{"formula": "orthorhombic iron(II) disulfide", "case": "P = 10 GPa", "xc": "GGA-PBEsol", "a-axis length [angstrom]": 4.289, "unit cell dimension b [angstrom]": 5.255, "unit cell dimension c [angstrom]": 3.291, "mass density [g/cm³]": 5.371, "average nearest-neighbor distance [angstrom]": 2.158, "shortest Fe–neighbor distance in the first coordination shell [angstrom]": 2.158, "experiment": "FeS2 (marcasite, Pnnm): a = 4.447, b = 5.429, c = 3.385 Å (single crystal, 160 K, Pnnm setting, single-crystal X-ray diffraction, on the paper's own axes); FeS2 (orthorhombic, Pnnm) at ambient pressure: density = 4.87 g/cm³"}
{"formula": "B3 aluminium phosphide", "xc": "DFT-LDA", "calculated energy gap [eV]": 1.46, "experiment": "band gap = 2.45 eV (300 K, indirect)"}
{"formula": "Ti (titanium)", "sg": "Fm-3m", "case": "(111) biaxial strain, ε∥ = +1.6%, ε⊥ = 0", "xc": "GGA-PBEsol", "intrinsic resistivity at 300 K [μΩ cm]": 39.8, "experiment": "unstrained Ti (α, hcp, P63/mmc): resistivity = 42 μΩ cm (293 K)"}
{"formula": "Al3Sb2As", "sg": "I-4m2", "xc": "PET-MAD-S 1.6 (machine-learned potential)", "remark": "without LO-TO splitting", "ω_max(Γ) [cm-1]": 350}
{"formula": "face-centered cubic lithium metal", "xc": "r2SCAN meta-GGA", "mean atomic volume [Å^3/atom]": 20.9, "experiment": "volume = 21.35 Å³/atom (diffraction)"}
{"formula": "Ba2ZnTeO6", "sg": "Fm-3m", "xc": "PET-OMAD-S (machine-learned potential)", "mean κ_lat (T = 300 K) [W m-1 K-1]": 3.050, "lattice thermal conductivity (κxx + κyy + κzz)/3 at 300 K with one isotope per element [W m-1 K-1]": 3.070}
{"formula": "zinc-blende aluminum arsenide", "sg": "F-43m", "case": "uniaxial strain ε = -1% along [111]", "xc": "GGA-PBEsol", "remark": "without LO-TO splitting", "ω_max(Γ) [cm-1]": 357, "experiment": "unstrained AlAs (zinc blende, F-43m): highest zone-centre phonon = 363 cm⁻¹ (Raman)"}
{"formula": "AlB2-type TiB2", "sg": "P6/mmm", "xc": "r2SCAN meta-GGA", "mean atomic volume [Å^3/atom]": 8.5, "experiment": "volume = 8.55 Å³/atom (diffraction)"}
{"formula": "TaNbRu2", "sg": "P4/mmm", "xc": "PET-OMAD-S (machine-learned potential)", "frequency of the lowest Γ-point optical mode (negative values denote imaginary frequencies) [cm-1]": 111.7}
{"formula": "Ta2Si (ditantalum silicide)", "sg": "I4/mcm", "case": "P = 12 GPa", "xc": "DFT-LDA", "electronic DOS in a window of about ±0.2 eV centered on the Fermi energy [states/eV per atom]": 0.542}
{"formula": "baddeleyite (zirconium dioxide)", "case": "P = 6 GPa", "xc": "GGA-PBEsol", "a-axis length [angstrom]": 5.041, "unit cell dimension b [angstrom]": 5.217, "unit cell dimension c [angstrom]": 5.159, "mass density [g/cm³]": 6.099, "average nearest-neighbor distance [angstrom]": 2.062, "shortest O–neighbor distance in the first coordination shell [angstrom]": 2.032, "experiment": "ZrO2 (P21/c): a = 5.147, b = 5.204, c = 5.313 Å (X-ray powder diffraction, on the paper's own axes); ZrO2 (α, P21/c) at ambient pressure: density = 5.68 g/cm³"}
{"formula": "Au2SnIn", "sg": "P3m1", "xc": "r2SCAN meta-GGA", "avg. Fermi velocity vF [10⁵ m/s]": 10.31}